crystal; symmetry; system; theory; cell volume per atom [Å^3/atom]; measured
KLuS2; R-3m; -; GGA-PBEsol; 24; volume = 24.61 Å³/atom (301 K, diffraction)
MoSe2; P-3m1; -; rev-vdW-DF2; 20; -
Ti5C2N3; R-3m; -1% (0001) biaxial strain; GGA-PBEsol; 9; -
PtCu2; P-3m1; -; EAM (force field); 12; -
6H-ZnS; P63mc; -0.8% (0001) biaxial strain; Stillinger-Weber (force field); 20; unstrained ZnS (8-layer polytype, P63mc): volume = 19.71 Å³/atom (diffraction)
ordered In1.5Ga0.5S3; R3; +1.5% (0001) biaxial strain; MACE-MPA-0 (machine-learned potential); 22; -
ZrNbGe2; Immm; -; GGA-PBE; 18; -
GaAl6N7; R3m; at 10 GPa; GGA-PBEsol; 10; -